| Formula | Space group | Case | Functional | Result | lab value |
|---|---|---|---|---|---|
| Ba$_2$RuH$_4$ | P4$_2$/mnm | - | r2SCANh | volume 17 Å³/atom | - |
| LaAg$_2$F$_9$ | P4/nbm | - | r2SCAN | magnetic moment 0.0 μB/atom | - |
| Mo$_2$CoP$_2$ | Pnma | - | r2SCAN | shear modulus 95 GPa; Young's modulus 250 GPa | - |
| LiAgF4 | C2/m | - | HSE06 | volume 13 Å³/atom | - |
| HfGeTe$_4$ | Cmc2$_1$ | start: r²SCAN | GW (G0W0@r2SCAN) | theoretical band gap 0.8 eV | optical gap 0.6 eV (assuming an indirect gap, at room temperature, from a Tauc plot of absorption) |
| W2IrB6 | R-3m | - | r2SCAN | shear modulus 219.4 GPa; Young's modulus 535 GPa | - |
| ScZr$_3$ | P6$_3$/mmc | - | r2SCAN | theoretical band gap 0.0 eV | - |
| Na$_2$ZnH$_4$ | P$\bar{4}$2$_1$c | - | r2SCAN | bulk modulus 19 GPa | - |
| ScNi2As | P63/mmc | - | r2SCAN | volume 14 Å³/atom | - |
| ZnSc$_2$S$_4$ | Fd$\bar{3}$m | - | HSE06+D3 | theoretical band gap 1.5 eV | band gap 2.07 eV (powder, diffuse reflectance) |
| SeOBr$_2$ (selenium oxybromide) | P2$_1$ | - | r2SCAN+D4 | theoretical least direct gap 2.24 eV | - |
| Li$_2$Ni$_2$TeO$_6$ | C2 | - | r2SCAN+U | volume 10 Å³/atom | - |
| Co$_6$Ge | C2/m | - | r2SCAN | density 8.98 g/cm³; cohesive energy 4.59 eV/atom; states at Fermi level 0.861 per eV per atom | - |
| LiAlSiI8 | P213 | - | HSE06 | theoretical least direct gap 3.61 eV | - |
| Li2SnSiS4 | I-42m | - | r2SCAN | volume 20 Å³/atom | - |
| KI (potassium iodide) | Pm$\bar{3}$m | - | r2SCAN+rVV10 | density 3.62 g/cm³; energy above competing phases 41 meV/atom; cohesive energy 2.84 eV/atom | KI (B1, Fm-3m): density 3.13 g/cm³; KI (Fm-3m): cohesive energy 527 kJ/mol (heats of formation) |